- ZnSnO3 in C2/m: HSE06@PBE calculated bandgap energy 3.5 eV; vs measured: ZnSnO3 (R-3): optical gap 3.7 eV (at an unstated temperature, by optical absorption)
- Fe4AsPCl2 in P4mm, spin-polarized, FM: vdW-DF-cx (remark: doubtful: it includes the strain energy of another functional's geometry) formation energy per atom -0.1 eV/atom
- CrPtS4 in P2/m: r2SCAN net magnetic moment μ 0.4 μB/atom
- AlOCl in Pmmn, +2% uniaxial strain along [100]: r2SCAN+rVV10 lowest zone-center optical phonon frequency (negative if imaginary) 130.7 cm-1
- Hf2S3Se in P3m1: GW (G₀W₀@LDA) calculated Eg^dir 2.119 eV
- SnSi4C2Ge3 in Cm, uniaxial [001] strain of +2%, laterally clamped: optB88-vdW DOS near EF (about ±0.2 eV) 0.053 states/eV per atom
- Ag4Cu5Sn2Sb in Cm, -4.5% (001) biaxial strain: PET-MAD-S 1.6 (machine-learned potential) strain energy 14.08 meV/atom, average in-plane stress (tensile positive) -3.169 GPa
- Mn2SbCl in P3m1: MACE-MPA-0 (machine-learned potential) (remark: doubtful: it relaxed to a cell whose proportions differ from the given one's by over 8%) lowest zone-center optical phonon frequency (negative if imaginary) 43.49 cm-1
- Bi3SbS6 in R3m: PBE+D3(BJ) mean atomic volume 25 Å3/atom
- RbFe2O6 in Fd-3m: PBEsol formation energy per atom -1.1 eV/atom
- Mg4TiSnO8 in F-43m, +3% shear strain between [110] and [001]: PBEsol strain energy 2.864 meV/atom, stress in shear 2.811 GPa
- Pt3Cu3SnSb in Pmm2: SevenNet-l3i5 (machine-learned potential) lowest zone-center optical phonon frequency (negative if imaginary) 34.28 cm-1